Calculated properties

| Compound | Space group | Case | Theory | Volume [Å³ per atom] | measured |
|---|---|---|---|---|---|
| orthorhombic NbWGeSi$_3$ | Amm2, no. 38 | +1.2% equibiaxial strain in (100) | GGA-PBE | 15 | - |
| hexagonal TaN | P6$_3$/mmc, no. 194 | - | DFT-LDA | 10 | volume = 9.89 Å³/atom (diffraction) |
| orthorhombic GaAl$_2$Sb$_2$As | Imm2, no. 44 | +0.5% equibiaxial strain in (001) | r2SCAN meta-GGA | 27 | - |
| rhombohedral NaLiNb$_2$O$_6$ | R3, no. 146 | -1% equibiaxial strain in (0001) | GGA-PBEsol | 11 | - |